Calculated properties

a (11$\bar{2}$0)-oriented InSc$_2$N$_3$ surface (P3m1, No. 156) (3.4 Å slab) was studied in PBE, where its ionization potential equals 3.66 eV.

Within PBE, a (110) film of SiO2 (about 11 Å thick, with S for the outermost O) is found to have an ionization potential of 6.76 eV.

Within r2SCAN, a (110)-oriented InP surface (10.4 Å slab) is found to have an ionization potential of 5.40 eV. When it is measured, the ionisation energy is 5.68 eV (single crystal, (110) face, photoelectric threshold).

Within PBEsol, a (010)-oriented ordered Mg$_{0.25}$Cd$_{0.75}$S$_{0.5}$Se$_{0.5}$ surface (Cm, No. 8) (6.3 Å slab) is found to have an ionization potential of 5.88 eV.

a (11$\bar{2}$0)-oriented Al$_2$O$_3$ surface (R$\bar{3}$, No. 148) (9.6 Å slab) was studied in PBE0@PBE, where its ionization potential equals 9.05 eV.

The (11-20) surface of GaAlSb2 (R3m) (8.7 Å film) was studied in HSE06@PBE, where its ionization potential equals 4.94 eV.

Within PBEsol, a film with its surfaces parallel to the (110) planes of CdGeAs$_2$ (≈8-Å-thick layer with the outermost As substituted by P, indices in the ordered crystal's lattice basis) is found to have an ionization potential of 5.13 eV.

Within PBEsol, a film with its surfaces parallel to the (110) planes of GaP (~8 Å thick, outermost P replaced by As) is found to have an ionization potential of 4.99 eV.

Within PBE, the (100) surface of HfGeO4 (Cmmm) (6.6 Å film) is found to have an ionization potential of 8.05 eV.

An atomically thin sheet of ordered W$_{0.5}$Mo$_{0.5}$Te$_2$ was studied in AM05, where its ionization potential equals 4.76 eV.

An atomically thin sheet of SnS$_2$ was studied in PBE+D3(BJ), where its ionization potential equals 6.66 eV.

a (110)-oriented Ga$_2$Al$_2$PN$_3$ surface (Fmm2, No. 42) (9.5 Å slab) was studied in PBE, where its ionization potential equals 4.46 eV.

a (100)-oriented ordered Al$_{0.5}$Ga$_{0.5}$As surface (P$\bar{4}$m2, No. 115) (10.2 Å slab) was studied in HSE06@PBE, where its ionization potential equals 5.50 eV.

a (10$\bar{1}$0)-oriented Sc$_2$GaN$_3$ surface (P$\bar{3}$m1, No. 164) (5.5 Å slab) was studied in PBE, where its ionization potential equals 5.32 eV.

Within LDA, a (11$\bar{2}$0)-oriented ordered ZnS$_{0.5}$Se$_{0.5}$ surface (P3m1, No. 156) (9.9 Å slab) is found to have an ionization potential of 5.88 eV.

Within PBEsol, a (110)-oriented chalcopyrite CuInSe$_2$ surface (4.1 Å slab) is found to have an ionization potential of 5.32 eV. Measurements on CuInSe2 (I-42d) find an ionisation energy of 5.65 eV (single crystal, (011) face, photoelectron spectroscopy).

Within r2SCAN, an atomically thin sheet of ZrS$_2$ (at an in-plane biaxial strain of +1%) is found to have an ionization potential of 6.86 eV.

An atomically thin sheet of B$_2$CSe was studied in PBEsol (remark: doubtful), where its ionization potential equals 4.31 eV.

Within PBE, the (001) surface of KSbS2 (C2/c) (5.9 Å film) is found to have an ionization potential of 4.88 eV.

The (111) face of cuprite (Cu$_2$O) (7.3 Å slab) was studied in PBE, where its ionization potential equals 4.83 eV. When the (111) surface of Cu2O (Pn-3m) is measured, the ionisation energy is 5.54 eV (cuprite, simple cubic, (111) face, 300 K, photoemission with 6 eV laser light).

An atomically thin sheet of SnPtSe$_4$ (P2$_1$/m, No. 11) (1 ML) was studied in rev-vdW-DF2, where its ionization potential equals 5.76 eV.

The (110) surface of thortveitite-type In2Ge2O7 (C2/m) (5.3 Å film) was studied in PBE, where its ionization potential equals 7.40 eV.

a (100)-oriented SnPb$_2$S$_3$ surface (Immm, No. 71) (8.3 Å slab) was studied in PW91, where its ionization potential equals 4.56 eV.

Within LDA, an atomically thin sheet of ordered Sb$_2$S$_{0.5}$Se$_{0.5}$Te$_2$ (Cm, No. 8) (1 ML) (remark: doubtful) is found to have an ionization potential of 5.72 eV.